## CaIn$_{2}$Si$_{2}$ (P4mm, No. 99)
MACE-MPA-0 (machine-learned potential) results
formation enthalpy: 0.10 eV per atom

## BaCaTi$_{2}$O$_{6}$ (Fm$\bar{3}$m, No. 225), +1.5% (111) biaxial strain, out-of-plane dimension fixed
r2SCAN+SOC results
energy difference ΔE with respect to the unstrained lattice: 7.477 meV atom⁻¹
average in-plane stress (tensile positive): 6.367 GPa

## Mg2TiGeO6 (R3), +0.5% biaxial strain in the (0001) plane
PBE results
effective mass of electrons: 1.34 mₑ

## VPbS$_{2}$ (P6$_{3}$/mmc, No. 194)
r2SCAN results
a: 3.277 angstrom
unit-cell edge length c: 17.36 angstrom
crystal density: 6.628 g/cm³
nearest-neighbor distance averaged over all atoms: 2.504 angstrom
shortest Pb–neighbor distance in the first coordination shell: 2.922 angstrom
longest Pb bond length in the first coordination shell: 3.277 angstrom

## CaF2 (Pmc21)
SevenNet-l3i5+D3(BJ) (machine-learned potential) results
total-energy difference E − E_Pnma: 152.6 meV atom⁻¹

## Na2PtZn (P4/mmm)
PBE results
remark: doubtful
average Fermi velocity: 8.425 10⁵ m/s

## BiNb$_{2}$AsS$_{4}$ (P$\bar{3}$m1, No. 164)
WC results
DOS within ~0.2 eV of E$_{F}$: 0.295 states/eV per atom

## WP (P6$_{3}$mc, No. 186)
PBE results
formation enthalpy: 0.10 eV per atom

## MoRu$_{2}$Al (Fm$\bar{3}$m, No. 225)
SevenNet-l3i5 (machine-learned potential) results
cell volume per atom: 14.3 Å³ per atom

## TaTiN2 (Imm2), Imm2 order with 75% unlike pairs
PBE results
DOS within ~0.4 eV of E$_{F}$: 0.583 states/eV per atom
E$_{rel}$ (reference: Imm2 ordering, 62% unlike pairs): -7.598 meV atom⁻¹

## wurtzite CdS
SevenNet-l3i5 (machine-learned potential) results
Hill-averaged shear modulus G$_{H}$: 15.06 GPa
isotropic Young's modulus in the Voigt–Reuss–Hill (VRH) scheme: 41.27 GPa
elastic constant C$_{11}$: 74.11 GPa
elastic constant C$_{12}$: 45.60 GPa
elastic constant C$_{13}$: 38.80 GPa
elastic constant C$_{33}$: 83.91 GPa
observed: shear modulus 15 GPa, Young's modulus 42 GPa (hexagonal, 293 K, polycrystal average from single-crystal data), C11 85.6 GPa, C12 52.12 GPa (quoted from Bolef et al.), C13 46.2 GPa (hexagonal, single crystal), C33 93.6 GPa (hexagonal, single crystal, constant electric field)

## ScAuAl (F$\bar{4}$3m, No. 216)
MACE-MPA-0 (machine-learned potential) results
formation enthalpy: -0.59 eV per atom

## LaLuTaNbO8 (P2), +2% biaxial strain in the (010) plane, other dimensions held
PBE0@PBE results
calculated min. direct gap: 6.427 eV

## Ta$_{5}$WN$_{3}$ (Cm, No. 8), (100)-plane biaxial strain: -3%
PBE results
cell volume per atom: 12.8 Å³ per atom

## TiZrO$_{4}$ (P$\bar{4}$m2, No. 115)
r2SCAN results
cell volume per atom: 10.6 Å³ per atom

## HgO (P3221)
GW (G₀W₀@PBE) results
calculated min. direct gap: 2.297 eV

## CdSb-type ZnSb
PBEsol results
cell volume per atom: 23.8 Å³ per atom
observed: volume 24.41 Å³/atom (diffraction)

## WMoO$_{5}$ (Amm2, No. 38), (001)-plane biaxial strain: +2.4%
r2SCAN results
DOS within ~0.2 eV of E$_{F}$: 0.380 states/eV per atom
energy difference ΔE with respect to the unstrained lattice: 23.84 meV atom⁻¹
average in-plane stress (tensile positive): 11.68 GPa

## ZrSiC$_{2}$ (P6$_{3}$mc, No. 186)
revPBE results
cell volume per atom: 13.7 Å³ per atom

## GaAlSb$_{2}$ (R3m, No. 160)
PBE results
cell volume per atom: 30.4 Å³ per atom

## zinc-blende BN, +3% (111) biaxial strain, out-of-plane dimension fixed
PBEsol results
lowest optical phonon frequency at Γ (imaginary shown as negative): 943.1 cm-1
average electronic part of the relative permittivity: 4.695
isotropically averaged refractive index n(λ → ∞): 2.167
optical anisotropy Δn (n$_{e}$ − n$_{o}$): -0.044
observed: unstrained BN (F-43m): electronic permittivity 4.5; unstrained BN (cubic (zincblende), F-43m): refractive index 2.117 (at 589 nm, 300 K); unstrained BN (hexagonal layered (hBN), P63/mmc): size of the birefringence 0.9 (single crystal, at 250 nm, optically negative, imaging spectroscopic ellipsometry)

## beta-NaFeO2-type ZnGeN$_{2}$, (010)-plane biaxial strain: -2.4%
PBE results
calculated min. direct gap: 1.845 eV
observed: unstrained ZnGeN2 (orthorhombic, Pna21): band gap 3.3 eV (direct)

## β-Sb2Te3 (C2/m)
PBE+D3 results
cell volume per atom: 33.7 Å³ per atom
observed: Sb2Te3 (R-3m): volume 31.97 Å³/atom (302 K, diffraction)

## YbMn$_{2}$SbBi (P3m1, No. 156), ε_[0001] = +0.8%, uniaxial
MACE-MPA-0 (machine-learned potential) results
cell volume per atom: 26.4 Å³ per atom